Computed values

- (10-10) CdPbTe2 surface [R-3m, rhombohedral], 5.2 Å slab: PBEsol ionization energy 4.63 eV
- ZnO (zinc monoxide), F at the O position (FO), sublattice concentration 1/18: r²SCAN substitution energy 0.21 eV
- YLaO2I2 [Imma, orthorhombic]: PBE+D3(BJ) density 5.778 g/cm³, mean distance to the nearest neighbour 2.643 Å, lattice constant a 5.692 Å, lattice constant b 5.706 Å, lattice constant c 18.18 Å, mean distance from La to its 4 nearest neighbours 2.390 Å
- MoSeTe [R3m], sheet, 2 layers: r2SCAN+D3(BJ) (remark: doubtful) hole mass (harmonic mean over directions) 1.629 m_e
- PdAs2 (palladium diarsenide) [Pa-3, cubic]: r²SCAN density of states within about 0.4 eV of the Fermi level 0.228 states/eV per atom
- SnCaSr [Pnma, orthorhombic], Y at the Sr position (YSr), Y doping level: 25%: PBEsol lattice constant a 8.000 Å, lattice constant b 5.055 Å, lattice constant c 9.610 Å, mean distance from the doped site to its 11 nearest neighbours 3.612 Å, change in volume per atom -4.182 %
- (0 0 1) Zr2HfN3 surface [Immm, orthorhombic], 19.3 Å slab: PBEsol mean distance to the nearest neighbour 2.216 Å, distance between the film's outermost nuclei 17.41 Å, shortest distance between two atoms 2.137 Å
- KTlTiF6 [P3m1]: PBEsol formation energy -3.00 eV/atom
- RbAu (rubidium auride) [Pm-3m, cubic], (1 1 0) facet, 14.8 Å slab: PW91 calculated band gap 0.77 eV
- α-quartz GeO2 [P3121], (0001) surface, 9.5 Å film: revTPSS ionization energy 8.27 eV
- TiWTa4C6 [C2/m, monoclinic]: PBE density of states within about 0.4 eV of the Fermi level 0.336 states/eV per atom
- Sn2GeSeTe2 [P3m1], S substituting for Te (6-fold site), 1 in 8: HSE06 calculated widest gap near the Fermi level 0.457 eV, calculated gap between filled and empty levels 0.457 eV
- PdTe2 [C2/m]: PBEsol density of states within about 0.4 eV of the Fermi level 0.471 states/eV per atom, Drude plasma energy (mean over directions) 5.717 eV, resistivity times mean free path, ρλ (mean over directions) 12.76 10⁻¹⁶ Ω m²; vs experiment: PdTe2 (P-3m1): plasma energy 4.5 eV (in the basal plane, 10 K, infrared reflectivity)
- GeP (germanium monophosphide) [C2/m, monoclinic], two-dimensional crystal, layer count 2: r2SCAN+rVV10 ionization energy 5.10 eV
- AgRbCsSbCl6 [F-43m, cubic]: LDA mean electron effective mass 0.35 m_e
- scheelite-type PbWO4 [I41/a]: PBE calculated band gap 3.32 eV; vs experiment: band gap 3.9 eV (scheelite)
- AlGa5Sb6 [C222, orthorhombic]: PBE+D3(BJ) calculated widest gap near the Fermi level 0.292 eV, calculated gap between filled and empty levels 0.292 eV
- (0 1 0) Ti2ZrHfO8 surface [Imm2, orthorhombic], 10.1 Å slab: PBE calculated smallest direct gap 1.764 eV
- (1 1 0) NaCl-type magnesium telluride surface, 4.2 Å slab: r²SCAN electron affinity 3.19 eV
- (1 1 1) cubic titanium(II) hydride surface, 10.2 Å slab: PBE distance between the film's outermost nuclei 9.428 Å, shortest distance between two atoms 1.897 Å
- Ti8Si5Ge3 [P2/m, monoclinic], neutral vacant Ge site (VGe) (site 1 of 2), 32-site supercell: r²SCAN density of states within about 0.4 eV of the Fermi level 0.586 states/eV per atom
- (0 1 0) BiPbRh surface [Ima2, orthorhombic], 10.1 Å slab: PBEsol mean distance to the nearest neighbour 2.746 Å, distance between the film's outermost nuclei 9.110 Å, shortest distance between two atoms 2.681 Å
- Sb2Te3 [Pnma], sheet, 2 layers: PBE0@PBE ionization energy 5.08 eV
- (1 0 0) AlYSi surface [Cmcm, orthorhombic], 6.0 Å slab: PBEsol work function 3.49 eV
- MgCr2O4 (magnesium chromite) [I41/amd, tetragonal], neutral Cr-on-Mg antisite defect (CrMg), 28-site supercell: B3LYP calculated widest gap near the Fermi level 2.399 eV, calculated gap between filled and empty levels 2.399 eV, net spin moment of the cell 4 μB, largest spin moment on one atom 2.879 μB; vs experiment: MgCr2O4 (Fd-3m): band gap 3.1 eV (nanostructure)
- HfZrS2Se2 [P-3m1, trigonal], neutral S-on-Se antisite defect (SSe), 24-site supercell: PBE+D3(BJ) mean outward shift of the defect site's first shell of neighbours -0.022 Å, largest shift of a host atom 0.023 Å
- MnP-type iridium monosilicide: PBEsol volume 14.0 Å³/atom; vs experiment: volume 13.99 Å³/atom (diffraction)
- B4N3P [P3m1, trigonal]: PBEsol (remark: without LO-TO splitting) highest zone-center phonon frequency 1123 cm-1
- (1 1 0) FeTlCs2F6 surface [Fm-3m, cubic], 6.6 Å slab: PBE mean distance to the nearest neighbour 2.223 Å, distance between the film's outermost nuclei 5.030 Å, shortest distance between two atoms 1.901 Å
- In3P2Sb [Imm2], (010) surface, 12.9 Å film: HSE06 calculated band gap 1.12 eV
- (0 0 1) RbBSe3 surface [P21/c, monoclinic], 11.9 Å slab: PET-OMat-S (machine-learned potential) surface energy 0.22 J/m2
- (0 1 0) Zn3CaO4 surface [Amm2, orthorhombic], 11.8 Å slab: PBEsol ionization energy 5.37 eV